Simulation summary

Compound	Space group	Functional	Remark	Result
BaMgCdTe3	No. 63	r²SCAN	-	shear modulus μ 9 GPa; tensile modulus 25 GPa
Sr4Bi2Te(211)	No. 122	r2SCAN+rVV10	perhaps lowered by a distortion	E_surf 0.7 J/m2
ZnTiO3	Imma	a hybrid's calculation of manganese's light (HSE06 ΔSCF on r2SCAN+U's structure, scaled to measurement)	-	Mn²⁺ photoluminescence (PL) energy 2.34 eV
La2GaAlO6	No. 148	r²SCAN	-	average volume per atom 11 Å³ per atom
Ba16Cu7ThHfTe7O48	No. 123	r2SCAN+U	-	highest magnetic moment on any atom 0.73 μB; saturation magnetisation μ_0M_s 0.00 T; energy by which FM order is favored over the best competing order -12 meV per magnetic atom
MgWN2	P63/mmc	HSE06	-	computed direct band gap 2.41 eV; computed energy gap including spin-orbit interaction 1.60 eV
NaMgB13C	No. 46	DD-r2SCANH	-	bandgap difference (lowest direct − fundamental, DD-r2SCANH) 0.19 eV
LaRhSi3	I4mm	r²SCAN	-	shear modulus μ 66 GPa; tensile modulus 167 GPa